Calculated properties

Experiment gives NbIrGe (Pnma) a volume of 15.52 Å³/atom (diffraction). NbIrGe (space group Pnma) (compare: structure) was studied in DFT-LDA, where its DFT-LDA atomic volume equals 15.08 Å³/atom and its LDA-calculated formation enthalpy ΔH_f at 0 K equals -0.576 eV/atom.
cubic Mg2ScSm (space group #225) was studied in r²SCAN (remark: 4f levels left out), where its theoretical bandgap equals 0.00 eV.
GaSb doped with zinc (10^19.65 cm⁻³) and tellurium (10^17.55 cm⁻³) and annealed at 400 °C following growth at 525 °C in 10^−1 bar of hydrogen with anion share 1 was studied in VASP (PBEsol with hybrid band edges) (remark: in holes, at the solubility limit), where its log10 of the doping limit per cubic centimeter equals 20.34.
Within GGA-PBE, the (001) surface of CsSrNi4As4 (space group P4/mmm) (another cut, no spin) is found to have a surface formation energy of 0.45 J/m2.
Within r²SCAN, HfTe3O8 (space group Ia-3) is found to have a total magnetic moment per atom of 0.00 μB/atom.
Within r²SCAN+rVV10, C15b LaMgNi4 is found to have a mass per unit volume of 7.54 g/cm^3, a decomposition energy ΔE_d (compound minus competing phases) of -12 meV/atom, a cohesive energy of 4.51 eV/atom and a density of states at the Fermi level of 0.65 per eV per atom.
Experimentally, Bi2Cl9Cs3 (Pnma) has an optical gap of 3.02 eV (UV-vis absorption). rhombohedral Bi2Cl9Cs3 (space group #160) was studied in DD-r²SCANH with spin-orbit coupling, where its theoretical bandgap equals 4.62 eV.
ZrTiC (space group F-43m) was studied in r²SCAN, where its formation energy from the elements equals -0.70 eV/atom.
Within r²SCAN, UIr2Si2 (space group I4/mmm) is found to have a formation energy from the elements of -0.98 eV/atom.
B-doped Mo Σ5(310) GB (2 dopant atoms) was studied in our DFT code (PBE), where its GB energy equals -1.88 J/m2, its W_sep equals 5.45 J/m2 and its embrittlement energy equals -0.867 eV per solute.
the tetragonal ErPt2Si2(101) surface (space group #139) was studied in r²SCAN, where its WF equals 3.89 eV.
Within r²SCAN, EuNiC2 (space group Amm2) is found to have a mean atomic volume of 13.2 Å³/atom.
Within r²SCAN+rVV10, orthorhombic MgO4Te (space group #65) is found to have a theoretical bandgap of 1.65 eV.
Within learned potential, on a structure that it relaxed and DFT didn't, the tetragonal Ga2Ti(116) surface (space group #141) is found to have a H adsorption energy from a machine-learned potential (structure relaxed with the same potential) of -0.41 eV, a N adsorption energy from a machine-learned potential (structure relaxed with the same potential) of -1.13 eV and an adsorption energy of H relative to that of N from a machine-learned potential (structures relaxed with the same potential) of 0.72 eV.
tetragonal AlKSe2 (space group #122) was studied in r²SCAN, where its formation energy from the elements equals -1.30 eV/atom.
the fluorite-type In2Pt(331) surface was studied in r²SCAN+rVV10, where its surface formation energy equals 1.19 J/m2.
tetragonal Cu5Se3Tl (space group #136) was studied in PET-MAD corrected by r²SCAN, by classical dynamics, where its log Cu tracer diffusivity (or upper bound) in the defect-free crystal at 600 K equals -6.80 log₁₀ of cm²/s.
The (210) surface of RaPdAs (space group P213) was studied in r²SCAN, where its surface formation energy equals 0.60 J/m2.
Within r²SCAN+rVV10, cubic MgNi4Yb (space group #216) is found to have a formation energy from the elements of -0.26 eV/atom.
the Al/GaP(110) interface with its 2-plane Si interlayer terminated by As on the Al side was studied in our DFT code (r²SCAN), where its electron SBH equals 1.21 eV.
Within GGA-PBE, Na2Ta3Se6 (space group P-62m) is found to have a total magnetic moment per atom of 0.00 μB/atom.
Within PET-MAD, on a structure that it relaxed and DFT didn't, the tetragonal InNi2Th2(201) surface (space group #127) is found to have a N adsorption energy from a machine-learned potential (structure relaxed with the same potential) of -2.13 eV.
Within r²SCAN, hexagonal Ge3Hf5Si (space group #193) is found to have a mean atomic volume of 18.1 Å³/atom.
Si: silicon with 1 Ga added and 3 Si removed, structure 2bb3f2 was studied in r²SCAN, where its energy relative to the initial configuration equals -0.64 eV.
Within r²SCAN+rVV10, rhombohedral CNb2Se2 (space group #166) is found to have a formation energy from the elements of -0.92 eV/atom.
monoclinic HLi5O3 (space group #11) was studied in r²SCAN, where its total magnetic moment per atom equals 0.00 μB/atom.
As measured, CsHg (KHg type, triclinic, P-1) has a density of 5.91 g/cm³. Within r²SCAN, CsHg (space group R-3m) is found to have a mass per unit volume of 4.68 g/cm^3, a decomposition energy ΔE_d (compound minus competing phases) of -20 meV/atom, a cohesive energy of 0.82 eV/atom and a density of states at the Fermi level of 0.61 per eV per atom.
monoclinic F4LiNi (space group #12) was studied in r²SCAN+U, where its mean atomic volume equals 10.1 Å³/atom.
tetragonal Cl4CuGa (space group #112) was studied in r²SCAN, where its mass per unit volume equals 3.06 g/cm^3, its decomposition energy ΔE_d (compound minus competing phases) equals -32 meV/atom and its cohesive energy equals 3.08 eV/atom.
Experiment gives CaH2 (Pnma) a density of 1.9 g/cm³ (distorted PbCl2 type) and a cohesive energy of 2.75 eV per atom. cotunnite-type CaH2 (space group #62) was studied in r²SCAN, where its mass per unit volume equals 1.98 g/cm^3, its decomposition energy ΔE_d (compound minus competing phases) equals -350 meV/atom and its cohesive energy equals 2.92 eV/atom.
CaGeO3 perovskite (space group Pnma) was studied in r²SCAN, where its total magnetic moment per atom equals 0.00 μB/atom.
U2RhC2 (space group I4/mmm) was studied in r²SCAN, where its maximum magnetic moment on an individual atom equals 1.18 μ_B, its magnetization equals 0.41 T, its modulus of the electron spin polarization P(E_F) equals 73 % and its energy by which FM order is favored over the best competing order equals 22 meV per magnetic atom.